Compound  Symmetry  System  Theory  Remark  Result  measured
monoclinic ordered Sc₀.₆In₀.₄N  C2/m, monoclinic  -  PET-OMat-S (machine-learned potential)  -  formation energy -1.0 eV/atom  -
monoclinic ordered Ge₀.₆Si₀.₄  Cm, monoclinic  V(Si)× (site 2 of 4), supercell of 30 atoms  GFN1-xTB (tight binding)  -  theoretical highest occupied to lowest unoccupied eigenvalue gap 0.000 eV  -
rhombohedral cadmium chloride CdCl₂  R3̄m, rhombohedral  sheet, number of layers: 1  HSE06@PBE  -  theoretical energy gap 5.2 eV  bulk CdCl2 (R-3m): band gap 6.4 eV (single crystal, near-normal-incidence reflectance)
orthorhombic lithium barium silicide Li₂BaSi(100)  Pmmn, orthorhombic  7.0 Å thick film  PW91  doubtful: it includes the strain energy of another functional's geometry  surface energy 0.8 J/m2  -
Al4B4As5PSb2  P1  -  SevenNet-0 (machine-learned potential)  -  formation energy 0.0 eV/atom  -
tetragonal intermetallic SrAlGa₃  I4̄m2, tetragonal  -  PET-OMat-S (machine-learned potential)  -  bulk modulus 50 GPa  -
rhombohedral gallium aluminum oxide GaAlO₃(0001)  R3̄, rhombohedral  8.9 Å thick film  LDA  -  conduction band minimum below the vacuum level 3.5 eV  -
Mg4CdO5  Immm  (010) surface, 8.8 Å film  PBE  -  surface energy 0.7 J/m2  -
BaLaCuBO5  P4bm  -  vdW-DF-cx  -  density of states within about 0.4 eV of the Fermi energy 0.100 states/eV per atom  -
orthorhombic ordered W₀.₇₅Mo₀.₂₅Si₂  Cmmm, orthorhombic  V(W)× (site 2 of 2), supercell of 36 atoms  PBE  -  density of states within about 0.4 eV of the Fermi energy 0.135 states/eV per atom  -
CuPt-ordered GaP₀.₅As₀.₅  R3m, rhombohedral  -  HSE06@PBE  -  theoretical minimum direct band gap 1.501 eV  GaP0.5As0.5 (alloy, F-43m): smallest direct gap 2.04 eV (polycrystal, 1e+17 carriers per cm³, 300 K, electroreflectance)
monoclinic intermetallic TiMo₂(010)  P2₁/m, monoclinic  6.6 Å thick film  PBEsol  -  surface energy 2.8 J/m2  -
tetragonal ReSTe  I4̄m2, tetragonal  V(S)×, 24-atom supercell, elemental reference states  PBE  doubtful: it includes the strain energy of another functional's geometry  formation enthalpy 3.5 eV  -
monoclinic ordered In₀.₆Al₀.₄As  Cm, monoclinic  V(As)× (site 1 of 5), supercell of 30 atoms  PBE  doubtful  total spin magnetic moment of the cell 0.009 μ_B; maximum atom-resolved spin moment 0.001 μ_B  -
intermetallic CoNiAl₂  -  (110) film, ~10 Å thick, outermost Al replaced by Cu  PBEsol  -  density of states within about 0.2 eV of the Fermi energy 0.757 states/eV per atom; spin polarization P close to the Fermi level -24.54 %; maximum atom-resolved spin moment 1.197 μ_B  -
HfO2  P42/nmc  (100) surface, 8.9 Å film  rev-vdW-DF2  doubtful: it includes the strain energy of another functional's geometry  surface energy 1.8 J/m2  -